Simulation summary

LiSiNO (Pca21), -2.4% uniaxial strain along [010]
functional: DFT (PBE)
effective mass of electrons: 0.49 m_e

pyrochlore In2Ge2O7, (110) biaxial strain, ε = -0.5%
functional: DFT (PBE)
effective mass of electrons: 0.17 m_e

hexagonal La2O3 (P-3m1)
functional: DFT (PBEsol)
remark: doubtful
effective mass of electrons: 1.29 m_e

SrTiO3 (No. 194), (0001) biaxial strain, ε = +1.2%
functional: r²SCAN+D3(BJ)
effective mass of electrons: 0.69 m_e
experimental value: SrTiO3 (Pm-3m): electron mass = 1.8 mₑ (roughly, a density-of-states mass, at light doping, below 9 K, from the electronic specific heat, on Nb-doped single crystals)

alpha-Si3N4 (P31c), +1.5% biaxial strain in the (0001) plane, other dimensions held
functional: DFT (PBE)
effective mass of electrons: 0.58 m_e
experimental value: Si3N4 (amorphous): electron mass = 0.5 m_e (film, approximate value)

SrCaTi2O6 (I-42m), -1.5% biaxial strain in the (001) plane
functional: DFT (PBE)
remark: doubtful
effective mass of electrons: 0.86 m_e

Na2GeO3 (No. 36), under an applied pressure of 10 GPa
functional: AM05
effective mass of electrons: 0.44 m_e

YNbO4 (P21/c)
functional: r2SCAN meta-GGA
remark: doubtful
effective mass of electrons: 0.70 m_e